* NiAs-type scandium monotelluride, uniaxial strain ∥ [0001]: +2.4%: MACE-MPA-0 (machine-learned potential) energy relative to the unstrained cell 1.678 meV/atom, uniaxial stress, positive in tension 0.849 GPa
* rhombohedral TiSiC2 (R3m, rhombohedral): DFT-PBEsol volume 11.6 Å³ per atom
* trigonal Nb2WCN2 (P3m1, trigonal): DFT-PBEsol bulk modulus 353 GPa
* zinc blende ZnO, at 12 gigapascals: DFT (r2SCAN) volume 11.1 Å³ per atom; vs observed: ZnO (P63mc) at ambient pressure: volume = 11.90 Å³/atom (293 K, diffraction)